Simulation summary

We ran optB86b-vdW on LiAuCa (Cm) and found that its mean atomic volume is 21.7 Å^3/atom.
We ran r2SCAN+SOC on SnAuCa2 (P4/mmm) and found that its near-Fermi-level density of states (DOS, window half-width ≈ 0.2 eV) is 0.381 states/eV per atom.
When orthorhombic silicon(IV) selenide (Ibam) is calculated with HSE12s, the calculated smallest direct gap is 2.898 eV.
We ran DFT-PBEsol on SnGa2In (P4/mmm) and found that its ΔEf is 0.04 eV/atom.
When Mg2B3 (C2/m) is calculated with MS1, the mean atomic volume is 13.5 Å^3/atom.
When Cu3Ni2Sr (P6/mmm) is calculated with WC, the mean atomic volume is 14.7 Å^3/atom.
When ScZn2LiSe4 (I-42m) (at 1 GPa) is calculated with DFT-PBEsol, the calculated smallest direct gap is 2.167 eV.
When Al7P2As3Sb2 (R3m) is calculated with DFT-r2SCAN, the mean atomic volume is 23.9 Å^3/atom.
When La3Si2N3O4 (I-4m2) is calculated with DFT-r2SCAN, the average electron effective mass is 0.51 m_0.
We ran optB88-vdW on ordered Mg0.25Cd0.75S0.75Se0.25 (Pm) and found that its calculated bandgap is 1.16 eV.
We ran r2SCAN+SOC on ZnCa3 (Pm-3m) (on the lattice of Ca3Mg) (remark: doubtful) and found that its mean magnitude of the group velocity on the Fermi surface is 3.566 10⁵ m/s.
When gallium orthovanadate (I4_1/a) is calculated with r2SCAN+D3(BJ) (remark: doubtful: it relaxed to a cell whose proportions differ from the given one's by over 8%), the mean atomic volume is 11.3 Å^3/atom.
We ran DFT (LDA) on Ba2TaNO3 (Cmcm) and found that its calculated bandgap is 0.96 eV.
We ran DFT-HSE06 on ordered Ba0.5Sr0.5TaNSe2 (I4mm) and found that its calculated smallest direct gap is 0.680 eV.
When ordered Sr0.8Ca0.2O (I4/m) is calculated with DFT-PBEsol, the average ε∞ is 3.872, the directionally averaged long-wavelength refractive index is 1.968 and the signed birefringence (nε − nω) is -0.001.
When Sc2MgC (R-3m) (on the lattice of MgSc2O) is calculated with HSE12s, the near-Fermi-level density of states (DOS, window half-width ≈ 0.2 eV) is 0.472 states/eV per atom and the mean magnitude of the group velocity on the Fermi surface is 2.879 10⁵ m/s.
We ran DFT-PBEsol on AlGaInBSb4 (Pm) and found that its K0 is 55 GPa.
We ran DFT-r2SCAN on MgBi2O6 (P-31m) and found that its average electron effective mass is 0.20 m_0.
When SnGaAu2Sr (I-4m2) is calculated with DFT-HSE06 (remark: without LO-TO splitting), the maximum zone-center phonon frequency (no LO-TO splitting) is 151 cm⁻¹.
We ran DFT-PBEsol on Zn5CdSSe5 (Cm) (+2.4% shear strain between [001] and [010]) and found that its calculated smallest direct gap is 1.134 eV.
When PtAg3 (Pm-3m) (at 8 GPa) is calculated with DFT-PBEsol, the near-Fermi-level density of states (DOS, window half-width ≈ 0.2 eV) is 0.306 states/eV per atom and the mean magnitude of the group velocity on the Fermi surface is 8.028 10⁵ m/s.
When CuAg2SbS4 (I-42m) is calculated with PBEsol+D3(BJ) (remark: doubtful: it includes the strain energy of another functional's geometry), the ΔEf is -0.14 eV/atom.
We ran PET-OMat-S+D3(BJ) (machine-learned potential) on monoclinic silicon monoarsenide (at 3 GPa) (remark: without LO-TO splitting) and found that its maximum zone-center phonon frequency (no LO-TO splitting) is 517 cm⁻¹.
In experiments on HgCu2GeS4 (I-42m), the volume is 19.84 Å³/atom (diffraction). When stannite HgCu2GeS4 is calculated with GAM, the mean atomic volume is 21.4 Å^3/atom.